First-principles data

crystal, space group, case, measured, functional, result
AlZnRh₂, Fm-3m, "ε = +2% along [001], all other strain components zero", -, DFT (LDA), lowest optical phonon at the zone centre (negative if imaginary) 186.4 cm⁻¹
CsAuSe3, C2/c, -, -, DD-r2SCANH, theoretical smallest direct gap 2.001 eV
SnZn₂SrGe, I4mm, with the lattice vectors of SrZn₂GaGe, -, DFT (r2SCAN), mean distance to the nearest neighbour 2.688 Å; mean distance from the Sn site to its 5 nearest neighbours 2.623 Å
Mg₂CaAs₂, P-3m1, -, volume 23.26 Å³/atom (diffraction), DFT (PBEsol), volume 22.9 Å³ per atom
InTaZr₂, P4/mmm, -, -, DFT (r2SCAN), volume 21.3 Å³ per atom
Fr2Rb2Ag4Te3Se, Cm, -, -, DFT (PBEsol), volume 34.0 Å³ per atom
Ga₄BSb₅, Imm2, -, -, hybrid DFT (HSE06), theoretical smallest direct gap 0.671 eV; hole mass (harmonic mean over directions) 0.100 m_e
BeLiP, P-6m2, -, -, DFT (PBEsol), elastic constant C33 59.01 GPa; elastic constant C44 4.31 GPa; Poisson's ratio (Hill average) 0.291